Simulation summary

Li<sub>2</sub>ThSb<sub>2</sub> [P-3m1] was studied in HSE06, where its calculated least direct gap equals 1.40 eV. Pr<sub>3</sub>Ga<sub>5</sub>O<sub>12</sub> [Pm] was studied in HSE06 (remark: 4f levels left out), where its calculated least direct gap equals 4.54 eV and its calculated band gap with spin-orbit coupling equals 4.52 eV. Within HSE06+D3, WTe2 [P63/mmc] is found to have a calculated least direct gap of 1.35 eV, a density of 10.57 g/cm³ and an energy above competing phases of -120 meV/atom. Measurements on WTe2 (Pmn21) find a density of 9.4 g/cm³. Within HSE06, NbTe4I [P-1] is found to have a calculated least direct gap of 0.86 eV. CaLuON [P4/mmm] was studied in HSE06, where its calculated least direct gap equals 1.79 eV, its density equals 7.46 g/cm³ and its energy above competing phases equals 86 meV/atom. Al<sub>2</sub>WO<sub>6</sub> [P312] was studied in HSE06, where its calculated least direct gap equals 4.11 eV. Within HSE06, CsErZnTe<sub>3</sub> [Cmcm] (remark: 4f levels left out) is found to have a calculated least direct gap of 2.11 eV. When it is measured, the band gap is 2.12 eV (approximate value). Zn<sub>4</sub>SbPI<sub>2</sub> [I-4] was studied in r2SCAN+rVV10, where its calculated least direct gap equals 1.92 eV. orthorhombic AuTe2Cl [Cmcm, No. 63] was studied in HSE06, where its calculated least direct gap equals 0.80 eV. YNbN<sub>2</sub> [P6<sub>3</sub>/mmc] was studied in r2SCAN, where its calculated least direct gap equals 0.43 eV. NaZnF<sub>3</sub> [Pnma] was studied in HSE06+D3, where its calculated least direct gap equals 6.41 eV, its density equals 4.20 g/cm³ and its energy above competing phases equals -12 meV/atom. AuGaO3 [Pmma] was studied in HSE06, where its calculated least direct gap equals 2.95 eV. Within r2SCAN, La<sub>2</sub>CdO<sub>2</sub>Se<sub>2</sub> [P4<sub>2</sub>/nmc] is found to have a calculated least direct gap of 2.57 eV. Experimentally, it has a band gap of 3.3 eV (tetragonal, approximate). Within HSE06, hexagonal Li2O2 [P63/mmc] is found to have a calculated least direct gap of 4.44 eV. Experimentally, it has an optical gap of 3.0 eV (powder, 295 K, UV/Vis diffuse reflectance). CaHfMoH<sub>6</sub> [F-43m] was studied in HSE06, where its calculated least direct gap equals 1.94 eV. Cs<sub>2</sub>BiCl<sub>3</sub>F<sub>2</sub> [Cmcm] was studied in HSE06, where its calculated least direct gap equals 5.16 eV. Li<sub>3</sub>MnCuAs<sub>2</sub> [P6<sub>3</sub>mc] was studied in HSE06, where its calculated least direct gap equals 1.25 eV. Within HSE06, InAsO<sub>4</sub> [I-4] is found to have a calculated least direct gap of 5.12 eV, a density of 3.54 g/cm³ and an energy above competing phases of 75 meV/atom. KSrNbO<sub>4</sub> [P4/nmm] was studied in HSE06, where its calculated least direct gap equals 3.13 eV. Within HSE06, TlF [Fm-3m] is found to have a calculated least direct gap of 2.86 eV. Within HSE06, Cs<sub>2</sub>HgTiCl<sub>6</sub> [Fm-3m] is found to have a calculated least direct gap of 1.33 eV. Within HSE06, half-Heusler TaFeSb is found to have a calculated least direct gap of 2.42 eV. Within HSE06, K<sub>2</sub>AgAuH<sub>6</sub> [I4/mmm] is found to have a calculated least direct gap of 2.65 eV, a density of 4.27 g/cm³ and an energy above competing phases of 30 meV/atom. Within HSE06, Cs<sub>2</sub>TlBiF<sub>6</sub> [I4/m] is found to have a calculated least direct gap of 4.24 eV. Within HSE06, KTl(CN)<sub>4</sub> [I4<sub>1</sub>/a] is found to have a calculated least direct gap of 7.28 eV. Within HSE06, hexagonal perovskite CsMgCl<sub>3</sub> is found to have a calculated least direct gap of 6.65 eV. Measurements on it find a band gap of 8.5 eV. Within HSE06, Rb2TlAsF6 [Fm-3m] is found to have a calculated least direct gap of 3.42 eV. PbBiO [P2<sub>1</sub>/m] was studied in HSE06, where its calculated least direct gap equals 0.73 eV. Within HSE06, SeS<sub>2</sub> [P-3m1] is found to have a calculated least direct gap of 1.45 eV. Na<sub>7</sub>Lu<sub>3</sub>Ti<sub>2</sub>O<sub>12</sub> [C2/m] was studied in HSE06, where its calculated least direct gap equals 4.48 eV and its density equals 5.54 g/cm³. Within HSE06, KIO<sub>3</sub> [R-3] is found to have a calculated least direct gap of 5.66 eV. As measured, KIO3 (P1) has an optical gap of 4.02 eV (single crystal, 298 K, optical absorption edge). Within HSE06, AgRh(CO<sub>3</sub>)<sub>2</sub> [P6<sub>3</sub>/m] is found to have a calculated least direct gap of 3.56 eV.